First-principles data

formula, symmetry, system, method, remark, result, experimental value
PbZrO₃ (lead zirconate), Amm2, -, AK13, -, mh* (harmonic average over directions) 0.770 mₑ, -
Bi₄Se₃Te₃, R3m, -, r2SCAN+D4, -, computed smallest valence-to-conduction band gap at the same k-point 0.457 eV, -
Rb₂TiF₅, P4/mmm, -, SevenNet-l3i5 (machine-learned potential), -, B0 19 GPa, -
C₁₀H₆N₄O₄, Fmmm, at 1.5 GPa, vdW-DF3-opt1, -, volume per atom 9 Å³ per atom, "C10H6N4O4 (Fmmm) at ambient pressure: volume 9.86 Å³/atom (293 K, diffraction)"
C8H8BrNO2, P21, -, rVV10, -, lowest zone-centre optic mode frequency (negative when imaginary) 26.28 cm^-1, -
ZrSnS4, P-4m2, "-3% uniaxial strain along [001], other dimensions held", DFT (PBEsol), -, computed smallest valence-to-conduction band gap at the same k-point 0.850 eV, -
ε-niobium nitride, -, "at 1.5 GPa, starting from the P63/mmc structure", WC, -, density of states N(E) averaged over approximately EF ± 0.2 eV 0.571 states/eV per atom, -
Hf2PbC, P63/mmc, -, OFR2, -, E_form -0.8 eV per atom, -
TiInF₆, R3̄, -, WC, doubtful: it includes the strain energy of another functional's geometry, E_form -2.9 eV per atom, -
AuGaCl₄, P1̄, -, rev-vdW-DF2, -, CBM effective mass 0.62 mₑ, -
C₁₀H₂₂Cl₄Se₂Sn, C2/c, -, HSE06+D3, -, minimum first-shell distance around Cl 2.397 Å; longest Cl–X distance (X = first-shell neighbor) 3.169 Å, -
FePd6Sb, P4/mmm, "+3% biaxial strain in the (001) plane, other dimensions held", DFT (r2SCAN), -, magnetization M 0.6 Bohr magnetons per atom, -
Cu₆Sn, R3̄m, +2.25% (101̄0) biaxial strain, SevenNet-0 (machine-learned potential), -, volume per atom 14 Å³ per atom, -
C2H10N2Se5, P21212, -, rVV10, -, volume per atom 15 Å³ per atom, -
UMn₄Al₈, I4/mmm, -, DFT (r2SCAN), doubtful, volume per atom 16 Å³ per atom, volume 15.17 Å³/atom (diffraction)
Fe2Pt5Ni2Si, P4/mmm, -, DFT (PBEsol), -, maximum spin magnetic moment on a single atom 0.562 Bohr magnetons, -